Calculations on MgCo2O4 (space group P4122) with r2SCAN yield an absolute ratio of negative- to positive-Grüneisen mode contributions to thermal expansion at 300 K, calculated with r²SCAN of 0.00 % and an orientationally averaged coefficient of linear thermal expansion αL at 300 K from fully quasiharmonic r²SCAN calculations of 6.1 ppm/K.
Calculations on Ti4NbN5 (space group No. 87) with r2SCAN yield a rigidity modulus of 192 GPa and a modulus of elasticity of 475 GPa.
With r2SCAN, we obtain for ScRh2In (space group No. 139) a calculated bandgap energy of 0.00 eV.
With r2SCAN, we obtain for a (010)-oriented surface of CsAlSeS (space group No. 9) an ionization energy of 4.70 eV.
With anisotropic Eliashberg theory in r²SCAN, we obtain for Ca3YCuSi7 (space group No. 187) (spin-orbit: if heavy) a superconducting transition temperature from anisotropic Eliashberg theory in r2SCAN, including any correction for spin-orbit coupling of 5.3 K.
With r²SCAN, from the optical spectrum, we obtain for K5O (space group No. 59) a Drude plasma frequency of 2.69 eV.
Calculations on CaTiVCo2Sb3 (space group No. 156) with r2SCAN yield a magnetic moment of 0.00 μ_B/atom.
With r²SCAN+rVV10, we obtain for MgTlAlGeAs4 (space group I-4) a rigidity modulus of 31 GPa and a modulus of elasticity of 79 GPa.
Calculations on a (001)-oriented surface of Sr2HfO4 (space group No. 61) with r2SCAN yield a γ_surf of 0.82 J m-2.
Calculations on BaPbLa2Ga2O8 (space group P21) with r2SCAN yield a cell volume per atom of 15.4 A^3/atom.
With r2SCAN, we obtain for LaAuSn (space group No. 216) (temperature: 300) a r2SCAN BTE lattice thermal conductivity along c at 300 K of 2.41 W/mK.
Calculations on ScNb5Cu3 (space group No. 129) (spin-orbit: if heavy) with anisotropic Eliashberg theory in r²SCAN yield a superconducting transition temperature from anisotropic Eliashberg theory in r2SCAN, including any correction for spin-orbit coupling of 9.0 K.
Calculations on Ra2BaCoO4(O2) (space group P-1) with r²SCAN+U yield a ΔHf of -2.11 eV per atom.
With Boltzmann equation in r²SCAN, we obtain for Ba2HgTe3 (space group Pnma) (temperature: 300) a mean κ_lat at T = 300 K obtained by solving the phonon Boltzmann equation with r2SCAN force constants of 0.57 W/mK, a 300 K lattice thermal conductivity (LTC) in the lowest-κ direction from r2SCAN Boltzmann transport calculations of 0.45 W/mK, a ratio of largest to smallest principal lattice thermal conductivity at 300 K from the phonon Boltzmann equation at the r²SCAN level of 1.66, a mean phonon Γ/ω (r2SCAN, 300 K) of 3.9 % and a r2SCAN coherence fraction κC/(κP + κC) at 300 K of 23 %.
With r2SCAN, we obtain for Th5Sb3 (space group P4/mmm) a magnetic moment of 0.00 μ_B/atom.
With r²SCAN+rVV10, we obtain for a (113)-oriented surface of Mg8GeSb (space group No. 99) a γ_surf of 0.73 J m-2.
Calculations on ScMg2AlB8 (space group P6/mmm) with r2SCAN yield a mass per unit volume of 3.06 g/cm3, an energy above the lowest-energy combination of other phases of 17 meV per atom, an atomization energy per atom of 5.40 eV per atom and a DOS at the Fermi level of 0.12 per eV per atom.
With r²SCAN with the gap of HSE06, with independent particles, we obtain for PbLa3Pd3AuO10 (space group Pm) an imaginary refractive index k of the film at 193 nm of 1.34 and an index of refraction of the film at 193 nm of 2.27.
With r2SCAN, we obtain for ordered PdI1.5Br0.5 (space group No. 81) (temperature: 300) a r2SCAN BTE lattice thermal conductivity along c at 300 K of 1.13 W/mK.
Calculations on TlTiVO5 (space group No. 19) with r²SCAN+U yield a K0 of 67 GPa.
With r²SCAN+rVV10, we obtain for CsGeI3 (space group R3m) a mass per unit volume of 4.61 g/cm3, an energy above the lowest-energy combination of other phases of -15 meV per atom and an atomization energy per atom of 2.75 eV per atom.
As measured, ScAuSn (F-43m) has a thermal conductivity of 11 W/(m K) (polycrystal, 295 K, less the electrons' part, flash diffusivity with Dulong-Petit heat capacity). With Boltzmann equation in PET-MAD, on a structure that the potential relaxed and DFT didn't, we obtain for ScAuSn (space group No. 216) (temperature: 300) a relative coherence contribution to the lattice thermal conductivity at 300 K (BTE, machine-learned potential) of 0.82 %, a four-phonon scattering rate normalized to the total rate for heat-carrying phonons at 300 K (BTE with MLP force constants) of 5.6 %, a phonon mean-free-path at a normalised accumulated thermal conductivity of 0.5 at 300 K (Peierls–Boltzmann equation, ML interatomic potential) of 157.6 nm, a κph(300 K) along a from Boltzmann transport with a machine-learned force field of 11.71 W/mK, a lattice thermal conductivity κb at 300 K from BTE calculations with an ML potential of 11.71 W/mK and a c-axis lattice thermal conductivity at 300 K from the Boltzmann transport equation with a machine-learned potential of 11.71 W/mK.
With r2SCAN, we obtain for Ba2Ni2Cu (space group No. 8) a rigidity modulus of 11 GPa and a modulus of elasticity of 28 GPa.
Calculations on ordered MgSe0.5S0.5 (space group No. 115) (temperature: 300) with HSE06 yield a c-axis κl at T = 300 K obtained by solving the BTE at the HSE06 level of 16.62 W/mK.